Computed values

With DFT-PBEsol, we obtain for CaYAu2Ge2 (P-3m1) an atomic volume of 20.9 Å3/atom.
Calculations on hexagonal Pt3Sn (P63/mmc) with PET-OMat-S (machine-learned potential) yield an atomic volume of 16.7 Å3/atom. Experimentally, Pt3Sn (Pm-3m) has a volume of 16.00 Å³/atom (diffraction).
With DFT-PBEsol, we obtain for Hf3PbC (Cmcm) an atomic volume of 18.4 Å3/atom.
With DFT-PBEsol, we obtain for tetragonal Mg4LaZn (P4/mmm) an atomic volume of 22.9 Å3/atom.
With HISS, we obtain for tetragonal Sc5Co4Ni (P4/mmm) (+1.6% axial strain in the [100] direction) an atomic volume of 17.0 Å3/atom.
Calculations on rock-salt NaF (Fm-3m) with DFT-PBEsol yield an atomic volume of 12.5 Å3/atom. In experiments on NaF (Fm-3m), the volume is 12.44 Å³/atom (303 K, diffraction).
With DFT-PBEsol, we obtain for monoclinic In4BAsP2Sb2 (Cm) an atomic volume of 25.8 Å3/atom.
With PET-OMAD-S (machine-learned potential), we obtain for tetragonal ordered In0.8Al0.2Sb (I-4m2) an atomic volume of 33.4 Å3/atom.